First-principles data

[rSCAN] ScCuSi (P6₃/mmc): volume = 16 Å³ per atom
[SCAN+rVV10] Li2H6PtO6 (P-3): E_f = -1.3 eV/atom
[r²SCAN] CaS₂ (I4/mcm): hole effective mass mh* harmonically averaged over directions = 0.463 m_e
[r²SCAN+rVV10] CrMoPd8 (P4/m) (remark: not the ground state): volume = 15 Å³ per atom
[r²SCAN] zincblende GaSb (F-43m): a = 6.132 angstrom, density ρ = 5.516 g/cc, mean nearest-neighbour distance = 2.655 angstrom, mean interatomic distance between gallium and its 4 nearest neighbouring atoms = 2.655 angstrom [expt.: a = 6.1 Å (300 K), density 5610 kg/m³, or 5.61 g/cm³ (zincblende, 298 K)]
[PBEsol] RuPb₂ (I4/mcm): mean density of states in a window of roughly ±0.2 eV centred on EF = 0.883 states/eV per atom
[r²SCAN] SrAuCuSi₂ (I-4m2), uniaxial strain ε = -0.8% along [001]: volume = 19 Å³ per atom
[MACE-MPA-0 (machine-learned potential)] Ni₂Cu₃ (R-3m): volume = 11 Å³ per atom
[evGW@r²SCAN] Rb₂PdF₂Br₂ (Pmm2): calculated direct band gap = 5.229 eV
[vdW-DF-cx] TlCu2InCl6 (R-3), at 2 GPa (remark: doubtful: it relaxed to a cell whose proportions differ from the given one's by over 8%): volume = 24 Å³ per atom
[r²SCAN] Zn₃Se₂Te (Imm2), (001) biaxial strain, ε = +3%: volume = 25 Å³ per atom
[PET-MAD-S 1.6 (machine-learned potential)] Ra₂MgSeO₆ (Fm-3m): vL (polycrystal) = 5.336 km/s, aggregate shear-wave velocity VS = 3.231 km/s, θD from the mean sound velocity = 450.5 K
[r²SCAN] Mg₂Te₃O (P2₁): min. optical phonon freq. at Γ (imag. as negative) = 43.81 cm-1, ⟨ε∞⟩ = 7.778, directionally averaged long-wavelength refractive index = 2.789
[LDA] ordered GaTe₀.₅S₀.₅ (P6₃mc), +2.4% biaxial strain in (0001), no Poisson relaxation: total energy per atom referenced to zero strain = 9.502 meV per atom, half-trace of the in-plane stress tensor (compression negative) = 2.479 GPa
[HSE06] TiRu₅ (Cmmm): calculated bandgap = 0.0 eV
[LDA] In₂AlGa₃As₄Sb₂ (Cm): E_f = -0.2 eV/atom
[PBEsol] Ba₂HfS₂Te₂ (I4/mmm): Voigt–Reuss–Hill shear modulus = 25.73 GPa, aggregate Young's modulus Y (VRH) = 66.09 GPa, elastic stiffness c11 = 119.3 GPa, elastic stiffness c12 = 38.66 GPa, elastic stiffness c13 = 17.81 GPa, elastic stiffness c33 = 84.44 GPa
[PBEsol] FeCo₂Sb (I4/mmm), (001) biaxial strain, ε = -1.5%: volume = 13 Å³ per atom
[MS2] AlAu (P-6m2), superlattice period 1 + 1: calculated bandgap = 0.0 eV [expt.: AlAu (monoclinic B31, P21/m): band gap 0 eV (metallic, no gap)]
[r²SCAN] Mg₄Cd₂Te₅Se (P1): mean interatomic distance between selenium and its 4 nearest neighbouring atoms = 2.648 angstrom
[r²SCAN+rVV10] GaS (R-3m), uniaxial strain ε = -1% along [11-20]: calculated direct band gap = 2.158 eV [expt.: GaS (3-layer polytype, R-3m): band gap 2.55 eV (film, room-temperature photoluminescence)]
[HSE06] Mg₃Co₂Cu (Cmmm): θD from the mean sound velocity = 483.4 K
[PBEsol] BaMgAl₂Si (Imm2): mean density of states in a window of roughly ±0.2 eV centred on EF = 0.323 states/eV per atom, Voigt–Reuss–Hill shear modulus = 38.18 GPa, aggregate Young's modulus Y (VRH) = 92.62 GPa, Poisson's ratio (Voigt–Reuss–Hill average) = 0.213, vL (polycrystal) = 5.452 km/s, aggregate shear-wave velocity VS = 3.292 km/s
[HSE06] Ti₂Cr (Cmcm), under 4 GPa: mean density of states in a window of roughly ±0.2 eV centred on EF = 0.860 states/eV per atom